Computed values

Q: What does HSE06 give for NaAgO2 (C2/m)?
A: The computed bandgap is 2.4 eV.

Q: What does r²SCAN give for ZrTaCN (P4/mmm, #123)?
A: The magnetization M is 0.0 Bohr magnetons per atom.

Task: estimate the PBEsol result for Cs₄C₂₉ (P2/m, #10).
Answer: formation enthalpy 0.0 eV per atom

Q: What does r2SCAN+rVV10 give for Sb₄O₅Br₂ (P2₁/c, #14)?
A: The magnetization M is 0.0 Bohr magnetons per atom.

Task: estimate the r2SCAN+rVV10 result for AuAlI₄Br₂ (I4/mcm, #140).
Answer: V/N 32 Å³/atom

Q: What does r2SCAN+rVV10 give for CsHgScI₆ (F4̄3m, #216)?
A: The magnetization M is 0.0 Bohr magnetons per atom.

Q: What does r2SCAN, of the electrons alone give for Li₂ZrF₆ (P3̄1m, #162)?
A: The Δn is 0.008 and the refraction index is 1.510.

Q: What does PBEsol, quasi-harmonic to first order give for PaHfMo2 (Fm-3m)?
A: The direction-averaged linear CTE at 300 K from PBEsol is 9.1 ×10⁻⁶ K⁻¹, the DFT-PBEsol average linear TEC in the range 300–1000 K is 9.6 ×10⁻⁶ K⁻¹ and the PBEsol Grüneisen parameter γ at 300 K is 2.05.

Q: What does r2SCAN, from the optical spectrum give for h-ZrRuP?
A: The ħω_p (Drude) is 2.91 eV.

Q: What does DD-r2SCANH with spin-orbit coupling give for KHgI (P4/nmm, #129)?
A: The computed bandgap is 5.6 eV.

Task: estimate the a calculation of effective masses (r2SCAN on HSE06+D3's structure, without spin-orbit coupling) result for CsAgTe (Pnma, #62).
Answer: lowest hole effective mass in any crystal direction 0.31 m0, mh* along the heaviest direction 0.88 m0, energy separation between the highest and second-highest valence bands at the VBM k-point 0.16 eV, minimum energy separation to the next conduction band for states near the CBM 0.13 eV and smallest separation ΔE_min to the next band for near-edge hole states 0.10 eV

Task: estimate the r2SCAN+rVV10 result for Ba3N2H4 (R-3m).
Answer: magnetization M 0.0 Bohr magnetons per atom

Task: estimate the Boltzmann equation in r2SCAN result for KReO4 (I41/a) (temperature: 300).
Answer: mean phonon thermal conductivity at 300 K calculated with the r2SCAN functional 0.96 W/m-K, 300 K lattice thermal conductivity (LTC) in the lowest-κ direction from r2SCAN Boltzmann transport calculations 0.94 W/m-K, highest-to-lowest directional ratio of lattice thermal conductivity κl at 300 K obtained by solving the BTE with r2SCAN force constants 1.05, mean relative spectral width of the phonon modes at 300 K from Boltzmann transport theory at the r²SCAN level 5.7 % and r2SCAN BTE coherent share of κ_lat at 300 K 21 %

Q: What does r²SCAN give for CaSn (Cmcm)?
A: The lowest principal resistivity ρ_min at 300 K (phonon scattering only) is 32.59 μΩ·cm, the resistivity anisotropy ρ_max/ρ_min is 2.04, the ρph(77 K) from Ziman's formula with r2SCAN is 7.33 μΩ·cm, the temperature coefficient of the phonon-limited resistivity at 300 K in r2SCAN is 0.35 % per K, the Drude momentum relaxation time at T = 300 K calculated with r²SCAN is 14.8 fs and the ħω_p (r²SCAN) is 2.90 eV.

Task: estimate the HSE06 result for YPS (P2₁/m, #11).
Answer: computed bandgap 0.0 eV

Task: estimate the r2SCAN+rVV10 result for Rb2Ti2O5 (C2/m).
Answer: mean refractive index change per unit pressure 6.78 10⁻³ per GPa, highest photoelastic stress coefficient 6.9 per TPa, highest AO figure of merit for longitudinal acoustic waves 3.24 10⁻¹⁵ s³/kg and maximum Brillouin figure of merit n⁷p²/(ρv) 188.6 10⁻⁹ m² s/kg

Task: estimate the r2SCAN+rVV10 result for TaOI2 (Pmma).
Answer: D_calc 6.97 g cm⁻³, formation energy with respect to competing phases -15 meV/atom and cohesive energy of the solid 5.00 eV per atom

Q: What does r²SCAN give for YNbCo₂Ge₂Si₂ (Immm, #71)?
A: The formation enthalpy is -0.5 eV per atom.

Q: What does r²SCAN give for Zr₂Be₂P₃ (R3̄m, #166)?
A: The V/N is 16 Å³/atom.

Task: estimate the BEEF-vdW result for Hf2SnN MAX phase (P63/mmc) (compare: mixture).
Answer: BEEF-vdW formation energy -0.923 eV per atom, σ(ΔEf) over the BEEF-vdW ensemble 0.154 eV per atom, spread of ΔE = E − E(competing-phase mixture) 22 meV/atom and fraction of the ensemble in which it is lower in energy than the mixture of competing phases 4 %

Q: What does HSE06 give for RbCaLu(CN₂)F₄ (Pnma, #62)?
A: The computed minimum direct band gap is 5.61 eV.

Q: What does linear response in r2SCAN give for Y₂AlSi₃ (P6/mmm, #191)?
A: The electron-phonon coupling constant λ (r2SCAN) is 0.69.

Task: estimate the r2SCAN+rVV10 result for ZnP₄ (P2₁/c, #14).
Answer: computed bandgap 0.1 eV

Q: What does r²SCAN give for YZnGaO₄ (R3m, #160)?
A: The formation enthalpy is -2.6 eV per atom.

Q: What does r²SCAN give for Li₂HfF₆ (P3̄1m, #162)?
A: The computed minimum direct band gap is 8.41 eV.

Q: What does r²SCAN give for SrCa2SnS4 (R-3m)?
A: The magnetization M is 0.0 Bohr magnetons per atom.

Task: estimate the r²SCAN result for h-BN.
Answer: high-frequency dielectric constant 3.84
As measured, it has an electronic permittivity of 4.95 (hexagonal (hBN), in the basal plane, optical measurements).

Task: estimate the r²SCAN result for YbAg4 (I4/m) (remark: the magnetic order is undecided).
Answer: magnetization M 0.0 Bohr magnetons per atom

Q: What does r²SCAN give for D023 Pd₃Tl?
A: The V/N is 17 Å³/atom.

Q: What does r²SCAN give for half-Heusler TiPtSn (F-43m)?
A: The V/N is 20 Å³/atom.
Measurements on it find a volume of 19.48 Å³/atom (diffraction).

Q: What does r²SCAN give for YHfF₇ (P2₁, #4)?
A: The V/N is 15 Å³/atom.

Task: estimate the r2SCAN, for the best-conducting or the mean polarisation result for Hf4CN3 (Cmmm).
Answer: first plasmon energy Ep (best-conducting or mean polarisation) 2.92 eV